Computed values

[GGA-PBEsol] Al2InO6Sc (Cm, monoclinic): atomic volume = 10.6 A^3/atom
[r²SCAN] Ba2RhPdSn4 (Amm2), at 1.5 GPa: atomic volume = 26.6 A^3/atom
[r2SCAN+rVV10] BiHInRb (P3m1, trigonal): atomic volume = 30.2 A^3/atom
[r²SCAN] PuSb (P4/mmm, tetragonal) (remark: doubtful: it relaxed to a cell whose proportions differ from the given one's by over 8%): atomic volume = 27.1 A^3/atom; vs observed: PuSb (Fm-3m): volume = 30.15 Å³/atom (diffraction)
[EAM (force field)] Ta3Ti (Fm-3m, cubic): atomic volume = 17.9 A^3/atom
[PET-OMat-S (machine-learned potential)] Cu2GaPt2 (R-3m, rhombohedral): atomic volume = 14.2 A^3/atom
[GGA-PBEsol] Ba2MgSb2 (P-3m1, trigonal): atomic volume = 37.7 A^3/atom
[rev-vdW-DF2] GeO2 (Fm-3m): atomic volume = 9.2 A^3/atom; vs observed: GeO2 (P42/mnm): volume = 9.26 Å³/atom (diffraction)
[vdW-DF2] Re2MoTe6 (C2/m): atomic volume = 29.8 A^3/atom
[GGA-PBEsol] Ca7O2Sb3 (I4/mmm, tetragonal): atomic volume = 23.5 A^3/atom
[HSE06+D3] COS (R3m, rhombohedral), under 1.5 GPa: atomic volume = 19.1 A^3/atom
[SCAN+rVV10] S2Zr (P63mc, hexagonal), (0001) plane strained biaxially by -1%: atomic volume = 22.9 A^3/atom
[HSE06] C2CuKN2 (R-3m, rhombohedral) (remark: doubtful: two programs disagree under PBEsol): atomic volume = 24.5 A^3/atom
[optB88-vdW] wurtzite BrLi (P63mc, hexagonal), under 4.5 GPa: atomic volume = 21.8 A^3/atom; vs observed: BrLi (Fm-3m) at ambient pressure: volume = 20.81 Å³/atom (diffraction)
[vdW-DF-cx] F (Cmce, orthorhombic) (remark: doubtful: it relaxed to a cell whose proportions differ from the given one's by over 8%): atomic volume = 14.5 A^3/atom
[r²SCAN] AlCoNiCu (Pmmm): atomic volume = 11.3 A^3/atom
[GGA-PBEsol] AuIn3Ti4 (P4/mmm, tetragonal): atomic volume = 17.9 A^3/atom
[LAK] ordered TiP0.5Sb0.5 (P63/mmc, hexagonal), uniaxial strain ∥ [11-20]: -1%: atomic volume = 18.4 A^3/atom
[GFN1-xTB (tight binding)] ordered Sn0.1Ge0.1Si0.8 (Imm2, orthorhombic), uniaxial strain ∥ [001]: -1%: atomic volume = 23.0 A^3/atom
[vdW-DF2] Pt2Co3Ni2Al7 (P2/m) (remark: doubtful): atomic volume = 13.4 A^3/atom
[PET-MAD-S 1.6+D3(BJ) (machine-learned potential)] C20H8S2 (P21/c, monoclinic) (remark: doubtful: it relaxed to a cell whose proportions differ from the given one's by over 8%): atomic volume = 10.6 A^3/atom; vs observed: volume = 10.75 Å³/atom (173 K, diffraction)
[PET-MAD-S 1.6 (machine-learned potential)] Ge2SeSnTe2 (P-3m1, trigonal), (11-20) plane strained biaxially by +3%: atomic volume = 28.1 A^3/atom
[HSE06] Cu5Ni2Pd (I4/mmm, tetragonal): atomic volume = 12.0 A^3/atom
[GGA-PBEsol] Ba2MnS6U (Fm-3m, cubic): atomic volume = 23.7 A^3/atom